DFT results

## Ti5In3 (space group Cmmm)
r2SCAN results
unit-cell parameter a: 8.416 Å
cell parameter along the b axis: 8.516 Å
length of lattice vector c: 4.148 Å
density: 6.522 g cm⁻³
average distance from each atom to its closest neighbor: 2.912 Å

## Y₃TeS₂ (space group P-3m1)
PBEsol results
bulk resistivity at room temperature: 45.9 μΩ-cm

## Nb2W3Ta4 (space group P-3m1)
HSE06 results
lowest zone-center optical phonon frequency (negative if imaginary): 93.91 1/cm

## HgTi₂Br₄ (space group C2/m)
BEEF-vdW results
average volume per atom: 32.3 A^3/atom

## Y2LuAlO6 (space group R-3)
SevenNet-l3i5+D3(BJ) (machine-learned potential) results
remark: without LO-TO splitting
top zone-centre optical mode: 684 1/cm

## CuPtW (space group P4/nmm), +2% biaxial strain in the (110) plane
WC results
electronic DOS in a window of about ±0.2 eV centered on the Fermi energy: 0.467 states/eV per atom
strain energy per atom: 9.007 meV atom⁻¹
mean in-plane stress σ∥ (positive = tensile): 4.674 GPa

## RbBeCl3 (space group Cmc21)
r2SCAN+D3(BJ) results
E_form: -1.99 eV per atom

## In₃Ni₃Rh₃ScY₂ (space group Imm2)
SG4 results
average volume per atom: 16.7 A^3/atom

## Pb₃SnIr₂ (space group Pn-3m)
GAM results
remark: doubtful: the k-mesh, or the interpolation on it, may be too coarse; without LO-TO splitting
top zone-centre optical mode: 120 1/cm

## ordered In₀.₇₅Ga₀.₂₅ (space group Pm-3m)
PBEsol results
E_form: 0.05 eV per atom

## Hf2Zr2P (space group P-3m1)
rMS-RPBEl results
calculated Eg: 0.00 eV

## Au₂CaBaAsP (space group C2/m)
r2SCAN results
E_form: -1.04 eV per atom

## NiSrBr₆ (space group R-3m)
PBEsol results
electronic DOS in a window of about ±0.2 eV centered on the Fermi energy: 0.286 states/eV per atom
G_VRH: 9.27 GPa
Young's modulus E in the Hill approximation: 23.46 GPa
C11: 18.17 GPa
C12: 7.93 GPa
C13: 19.83 GPa

## MoNaCsCl₆ (space group P312), +2.4% biaxial strain in the (0001) plane
PBEsol+DMFT results
highest long-lived on-site d-electron moment in the paramagnetic (PM) phase: 1.856 Bohr magnetons
largest unscreened (instantaneous) d-shell local moment: 2.250 Bohr magnetons

## Sc2NbPt6Ni3 (space group C2/m)
vdW-DF-cx results
electronic DOS in a window of about ±0.4 eV centered on the Fermi energy: 0.510 states/eV per atom

## AuRb₂Cl (space group Cmcm)
PET-OMAD-S (machine-learned potential) results
K0: 14 GPa

## MgZn2In2Se6 (space group P1), +1% biaxial strain in the (100) plane
optB86b-vdW results
calculated Eg: 0.94 eV

## ZnCdMg₂O₄ (space group I-42m)
r2SCAN results
lowest zone-center optical phonon frequency (negative if imaginary): 130.2 1/cm

## Hf₄C₃N (space group P4/mmm)
HSE06 results
remark: doubtful: it includes the strain energy of another functional's geometry
E_form: -1.30 eV per atom

## ordered Sr₀.₅Ca₀.₅Cl₂ (space group P4/nmm), 2 + 2 superlattice
PET-MAD-S 1.6 (machine-learned potential) results
K0: 42 GPa

## B2 IrAl (space group Pm-3m), -0.75% uniaxial strain along [001]
PBEsol results
lowest zone-center optical phonon frequency (negative if imaginary): 294.8 1/cm

## Ru₂LuGeSi (space group Fmm2)
HISS+SOC results
electronic DOS in a window of about ±0.4 eV centered on the Fermi energy: 0.309 states/eV per atom

## Li₂KRbSe₂ (space group P4mm), +1.5% biaxial strain in the (110) plane
r2SCAN+D3(BJ) results
remark: without LO-TO splitting
top zone-centre optical mode: 368 1/cm

## w-BN (space group P6₃mc), +1.2% uniaxial strain along [11-20]
GFN1-xTB (tight binding) results
average volume per atom: 6.0 A^3/atom
experiment: unstrained BN (F-43m): volume 5.91 Å³/atom (diffraction)